[r2SCAN+rVV10] monoclinic CsTl3(CO3)Cl2 [No. 6]: density = 6.02 g/cm³, cohesive energy = 4.08 eV/atom
[PBEsol+DMFT at 600 K, paramagnetic] monoclinic Mn2TeO6 [No. 14], double counting: following, kelvin: 600: gap of the paramagnet by DMFT = 1.1 eV, paramagnet's largest lasting local moment along one axis by DMFT = 3.9 μB, largest instantaneous local moment along one axis by DMFT = 3.97 μB
[hybrid DFT (HSE06)] rhombohedral sodium yttrium sulfide [No. 166]: volume = 22.6 Å³ per atom [experiment: volume 22.49 Å³/atom (302 K, diffraction)]
[r2SCAN+rVV10] orthorhombic CsPaS3 [No. 63]: energy of formation = -1.82 eV per atom
[DFT (r2SCAN)] monoclinic LuHfTaO6 [No. 9]: energy of formation = -3.56 eV per atom
[r2SCANh] trigonal RaAlGeH [No. 156]: theoretical band gap = 1.37 eV
[DFT-PBE] rhombohedral Ce2Sn9As9 [No. 166]: volume = 26.2 Å³ per atom
[r2SCAN+U] monoclinic Mg5Fe6O11 [No. 5]: density = 4.84 g/cm³, energy above competing phases = 20 meV/atom
[r2SCAN+rVV10] KCa2InBr6 [Amm2]: energy of formation = -1.94 eV per atom
[DFT (r2SCAN)] cubic Cu5Fe3Se6Cl2 [No. 217]: density = 5.16 g/cm³, cohesive energy = 3.63 eV/atom
[HSEsol] Rb2LiP [Cmcm]: theoretical band gap = 1.51 eV
[DFT-PBE] orthorhombic Cs4RbGdSe4 [No. 59]: density = 3.61 g/cm³, energy above competing phases = 35 meV/atom, cohesive energy = 3.09 eV/atom
[DFT-PBE] CaB2O4 [Ama2]: volume = 10.4 Å³ per atom [experiment: CaB2O4 (Pccn): volume 10.35 Å³/atom (diffraction)]
[DFT (r2SCAN)] orthorhombic Ni5SnSiP3 [No. 36]: net moment = 0.00 μB per atom
[r2SCAN+rVV10] V3O [C2/m]: volume = 11.0 Å³ per atom
[DFT (r2SCAN)] orthorhombic UOF2 [No. 63]: volume = 12.4 Å³ per atom